Calculated properties

## VTaO₅ (Cmcm), at 6 GPa
rev-vdW-DF2 results
average volume per atom: 14.5 Å³ per atom
experiment: VTaO5 (Pnma) at ambient pressure: volume = 16.19 Å³/atom (diffraction)

## Al₅NiCo₄ (P4/m), -3.6% (001) biaxial strain, out-of-plane dimension fixed
PBEsol results
remark: doubtful
strain energy Es: 42.08 meV/atom
mean biaxial stress (tension positive): -17.59 GPa

## cadmium(II) sulfide (P3₁21)
PET-OMAD-S (machine-learned potential) results
average volume per atom: 21.9 Å³ per atom
experiment: CdS (F-43m): volume = 24.81 Å³/atom (diffraction)

## Zr₂CaBaO₆ (Pmm2)
PBEsol results
shear modulus (VRH average): 66.26 GPa
Young's modulus (Voigt–Reuss–Hill average): 171.8 GPa
ν_VRH: 0.296
longitudinal sound velocity vl (polycrystalline): 6.601 km s⁻¹
transverse elastic wave velocity in the polycrystal: 3.550 km s⁻¹

## dhcp palladium, biaxial ε∥ = +3%, (0001) plane
PBE results
DOS within ~0.2 eV of EF: 2.324 states/eV per atom
strain energy Es: 19.20 meV/atom
mean biaxial stress (tension positive): 6.183 GPa

## 2H-CuInO2 (P63/mmc), +3% uniaxial strain along [0001], other dimensions held
PBEsol results
applied uniaxial stress (σ > 0 for tension): 9.445 GPa

## Zn₂PI (P-6m2), at 0.5 GPa
rVV10 results
remark: without LO-TO splitting
ω_max(Γ): 201 cm-1

## SnMo₆S₈ (R-3)
PBEsol results
E_f: -0.76 eV atom⁻¹

## AlInCdO₄ (R3m)
MACE-MPA-0+D3(BJ) (machine-learned potential) results
bulk modulus: 151 GPa

## Ti₃SrBa₂O₉ (P4mm)
rigid-ion Morse (force field) results
remark: doubtful
average volume per atom: 12.6 Å³ per atom

## zirconium monosulfide (P4/nmm)
LDA results
DOS within ~0.2 eV of EF: 0.573 states/eV per atom
⟨vF⟩: 5.973 10⁵ m/s

## Ga₂NP (P3m1)
LDA results
average volume per atom: 15.3 Å³ per atom